DFT results

| Crystal | Symmetry | System | Theory | Remark | Static dielectric constant κ | observed |
|---|---|---|---|---|---|---|
| Zn3Be2SSe4 | #160 | at 4 GPa | DFT (PBEsol) | - | 9 | - |
| MgAs2O6 | #162 | - | DFT (PBEsol) | - | 11 | - |
| BiSF | #186 | - | r²SCAN+D3(BJ)-ATM | - | 32 | - |
| CaSrNI | #187 | - | DFT (PBEsol) | - | 15 | - |
| Mg2CuInS4 | I-42m | - | r2SCAN meta-GGA | - | 8 | - |
| Hg2Li2RbCsSe4 | #35 | - | DFT (PBEsol) | - | 11 | - |
| CsRbNa2Zr2O6 | Amm2 | - | DFT (PBEsol) | - | 10 | - |
| SrCd4O5 | #87 | - | DFT (PBEsol) | doubtful | 23 | - |
| Na3TeF | #221 | +1.2% uniaxial strain along [111] | r2SCAN meta-GGA | - | 10 | - |
| TiBaN2 | #122 | at 10 GPa | r2SCAN meta-GGA | - | 18 | - |
| zinc germanate | #122 | at 9 GPa | r²SCAN+D3(BJ)-ATM | - | 12 | Zn2GeO4 (R-3) at ambient pressure: static permittivity 7.02 (polycrystal, infrared dispersion analysis) |
| LiClF4 | #82 | - | DFT (PBEsol) | - | 5 | - |
| AlPS3Se | #1 | +0.8% biaxial strain in the (001) plane | DFT (PBEsol) | - | 8 | - |
| MgCu2SiS2Se2 | C2 | - | r2SCAN meta-GGA | - | 9 | - |
| LuRb3BrCl5 | #1 | - | r2SCAN meta-GGA | - | 6 | - |
| Co2NbTaSi2 | #115 | -1.5% biaxial strain in the (001) plane | r2SCAN meta-GGA | - | 29 | - |
| BiCaS2Cl | #12 | - | DFT (PBEsol) | - | 20 | - |
| InLi2AsS4 | #121 | - | DFT (PBEsol) | doubtful | 21 | - |
| BaSrC4 | P-1 | - | r2SCAN meta-GGA | - | 9 | - |
| dipotassium oxide | #62 | - | r2SCAN meta-GGA | - | 11 | K2O (Fm-3m): static permittivity 16 (at 450 MHz) |
| Ca2SrO3 | #164 | - | DFT-LDA | - | 16 | - |
| CsAgMgTe2 | I-4m2 | +3% uniaxial strain along [100] | r2SCAN meta-GGA | - | 10 | - |
| K3Cs5S2Se2 | #8 | +2.4% uniaxial strain along [100], other dimensions held | DFT (PBEsol) | - | 7 | - |
| Mg2C | Fm-3m | +1.5% biaxial strain in the (001) plane | r²SCAN+D4 | - | 16 | - |